Simulation summary

Task: estimate the SevenNet-0 (machine-learned potential) result for ordered Cd0.5Mg0.5Al0.5Ga1.5O4 (R3m).
Answer: GH 58.29 GPa, Young's modulus (Voigt–Reuss–Hill average) 156.2 GPa, highest phonon frequency at q = 0 for the cell used in the calculation 737.8 cm⁻¹, mixing energy relative to CdMgGa4O8 and CdMgAl4O8 in the F-43m structure 1.348 meV atom⁻¹, Hill-averaged Poisson ratio 0.340 and longitudinal sound speed in the polycrystalline material 6.698 km s⁻¹

Q: What does SevenNet-0 (machine-learned potential) give for Ba3HfO5 (I4/mcm)?
A: The GH is 25.90 GPa, the Young's modulus (Voigt–Reuss–Hill average) is 67.43 GPa, the c11 is 89.91 GPa, the c12 is 27.82 GPa, the c13 is 44.26 GPa and the c33 is 104.6 GPa.

Q: What does PET-OMAD-S (machine-learned potential) give for Pb4SnSeTe4 (R3m)?
A: The GH is 20.35 GPa, the Young's modulus (Voigt–Reuss–Hill average) is 52.64 GPa, the c11 is 70.19 GPa, the c12 is 22.46 GPa, the c13 is 36.11 GPa and the c33 is 52.45 GPa.

Q: What does DFT-r2SCAN give for HgGa2Te4 (mercury gallium telluride) (I-42m)?
A: The GH is 16.45 GPa, the Young's modulus (Voigt–Reuss–Hill average) is 42.18 GPa, the c11 is 50.99 GPa, the c12 is 35.48 GPa, the c13 is 20.71 GPa and the c33 is 41.45 GPa.

Task: estimate the PET-OMat-S (machine-learned potential) result for ScVSi2 (Pmc21).
Answer: GH 82.19 GPa, Young's modulus (Voigt–Reuss–Hill average) 202.6 GPa, Hill-averaged Poisson ratio 0.233, longitudinal sound speed in the polycrystalline material 7.583 km s⁻¹, speed of sound (shear waves, polycrystal) 4.476 km s⁻¹ and Debye temperature ΘD from the average sound velocity 593.6 K

Experimentally, PbSe (Fm-3m) has a shear modulus of 25.3 GPa (300 K, ultrasonic pulse-echo), a Young's modulus of 65.2 GPa (rock salt, ultrasonic sound velocity), a C11 of 123.7 GPa (300 K), a C12 of 19 GPa (cubic), a C44 of 15.53 GPa (cubic, single crystal, 298 K) and a Poisson's ratio of 0.27 (polycrystal, PECS sintered).
Task: estimate the AM05 result for B1 lead selenide.
Answer: GH 28.59 GPa, Young's modulus (Voigt–Reuss–Hill average) 72.01 GPa, c11 126.3 GPa, c12 11.61 GPa, c44 17.22 GPa and Hill-averaged Poisson ratio 0.259

Q: What does PET-OMat-S (machine-learned potential) give for Co2NiCu2Al5 (P4mm)?
A: The GH is 67.55 GPa, the Young's modulus (Voigt–Reuss–Hill average) is 175.1 GPa, the c11 is 192.2 GPa, the c12 is 118.8 GPa, the c13 is 122.7 GPa and the c33 is 173.3 GPa.

Task: estimate the MACE-MPA-0+D3(BJ) (machine-learned potential) result for HfSnS2Se2 (Pm).
Answer: GH 18.32 GPa, Young's modulus (Voigt–Reuss–Hill average) 46.48 GPa and Hill-averaged Poisson ratio 0.269